With WC, we obtain for a (0001) slab of Ca₄Pt₃ (R-3m) (slab thickness = 7.9 Å) (remark: doubtful: it includes the strain energy of another functional's geometry) a surface energy of 0.6 J/m2.
Calculations on a neutral N interstitial in Ag3In (C2/m) (32-atom cell, In-rich) with DFT-PBEsol yield a formation energy of 2.5 eV.
Calculations on Sr2Ca2Bi2S (I4/mmm) with PET-MAD-S 1.6 (machine-learned potential) yield a formation energy of -1.5 eV/atom.
With DFT-HSE06, we obtain for Bi at the Sb position in LaYSbTe (R3m) (site fraction 1/7) (remark: doubtful: it includes the strain energy of another functional's geometry) a substitution energy of 0.6 eV.
Calculations on thortveitite-type Sc₂Ge₂O₇ with DFT-HSE06 yield a formation energy of -2.7 eV/atom.
With mBEEF, we obtain for Mg₈Ag₈Zn₁₅Ga (I-4m2) a density of states within about 0.4 eV of the Fermi level of 0.264 states/eV per atom.
Calculations on Mo at the W position in Hf₂Ta₂WC₅ (R-3m) (site fraction 1/4) with DFT-r2SCAN yield a density of states within about 0.4 eV of the Fermi level of 0.274 states/eV per atom.
Calculations on Mg at the Al position in MoSi2-type Au₂Al (site fraction 1/9) with DFT (LDA) (remark: doubtful: it includes the strain energy of another functional's geometry) yield a substitution energy of -0.4 eV.
With DFT-PBEsol, we obtain for a neutral Ba vacancy in Ba3Nb4O12 (Im-3m) (38-atom cell, from the pure elements) a formation energy of 4.3 eV.
With PET-OMat-S (machine-learned potential), we obtain for MoCo5Pt6 (Immm) a formation energy of -0.1 eV/atom.
With DFT-HSE06, we obtain for a (100) slab of KNa₂VO₄ (slab thickness of about 14 Å, surface indexed in the ordered cell) an electron affinity of 2.2 eV.
Calculations on Ni₇Al (I4/mmm) with GAM yield a net magnetic moment of 0.4 μB/atom.
With DFT-HSE06, we obtain for a (11-20) slab of NaBeP (P6₃/mmc) (slab thickness = 5.5 Å) an ionization energy of 5.0 eV.
Calculations on the (001) surface of Ag2In (Pnma) (13.2 Å film) with DFT-HSE06 (remark: doubtful) yield a work function of 4.1 eV.
Calculations on Mg at the Ag position in orthorhombic AgCNS (site fraction 1/8) with HSE12s yield a calculated widest gap near the Fermi level of 1.340 eV, a calculated gap between filled and empty levels of 1.267 eV, a net spin moment of the cell of 1 μB and a largest spin moment on one atom of 0.128 μB. As measured, AgCNS (C2/c) has a band gap of 3.4 eV (powder, nanostructure, diffuse reflectance).
Calculations on a neutral In vacancy (next to 1 N) in In3NP2 (P3m1) (under +0.8% of biaxial strain in the (0001) plane ({111} on the underlying cubic axes), 24-atom cell) with DFT-r2SCAN (remark: doubtful: the moment doesn't fit the electron count, so bands are partly filled on this k-mesh) yield a net spin moment of the cell of 1.103 μB and a largest spin moment on one atom of 0.654 μB.
Calculations on the (110) surface of RhPd8 (I4/mmm) (5.8 Å film) with DFT-PBEsol (remark: doubtful) yield a density of states within about 0.2 eV of the Fermi level of 2.230 states/eV per atom.
With DFT-r2SCAN, we obtain for W substituting for Ta in Ta4CuGa (P4/mcc) (1 in 16) a lattice constant a of 6.241 Å, a lattice constant c of 5.005 Å, a mean distance from the doped site to its 5 nearest neighbours of 2.656 Å and a change in volume per atom of -0.634 %.
With PET-OMat-S (machine-learned potential), we obtain for As at the Te position (site 4 of 5) in Hg₅ZnSeTe₅ (P1) (site fraction 1/15) a substitution energy of 0.8 eV.
With DFT-r2SCAN, we obtain for a (10-10) slab of Ti₂Rh₃Cu (P-3m1) (slab thickness = 7.4 Å) a work function of 4.1 eV.
Calculations on a (110) slab of Hf₂TaAu (P4/mmm) (slab thickness = 9.5 Å) with DFT-r2SCAN yield a density of states within about 0.2 eV of the Fermi level of 0.642 states/eV per atom.
With SevenNet-l3i5 (machine-learned potential), we obtain for Ta₈Ni (I4/mmm) a formation energy of 0.0 eV/atom.
With DFT-PBEsol, we obtain for a neutral Si vacancy (next to 2 C) in Si4C3Ge (Amm2) (32-atom cell) a density of states within about 0.4 eV of the Fermi level of 0.153 states/eV per atom.
Calculations on the (010) surface of Cs3IrF6 (C2/m) (12.8 Å film) with DFT-r2SCAN yield an ionization energy of 3.8 eV.